Within G0W0 with spin-orbit coupling, Ca2ZrTiGe2O10 in P-1 is found to have a calculated bandgap of 5.57 eV.
Within HSE06, Ca2MnTaO6 in P21/m is found to have a calculated bandgap of 2.58 eV.
Ag2S in Cmcm was studied in r2SCAN, where its calculated smallest direct band-gap energy Eg,dir equals 1.62 eV. As measured, Ag2S (P21/c) has a band gap of 1.0 eV (diffuse reflectance spectroscopy).
AgIn2AsTe2 in I-4m2 was studied in r2SCAN, where its calculated bandgap equals 0.08 eV.
ScMgAu2Si2 in P-6m2 was studied in r2SCAN, where its calculated density equals 8.22 g/cm3, its decomposition energy (negative if stable) equals -7 meV/atom, its atomisation energy per atom equals 4.27 eV atom⁻¹ and its density of states at the Fermi level equals 0.30 per eV per atom.
Within r2SCAN, Na2ZnP2O7 in P21/c is found to have an atomic volume of 13.1 Å^3/atom. Measurements on Na2ZnP2O7 (P42/mnm) find a volume of 12.65 Å³/atom (diffraction).
GeSb4Se4 in P-3m1 was studied in r2SCAN+rVV10, where its atomic volume equals 27.2 Å^3/atom.
Cd2InSb5(110) in C2/m was studied in r2SCAN+rVV10 (remark: perhaps lowered by a distortion), where its surface formation energy equals 0.42 J/m2.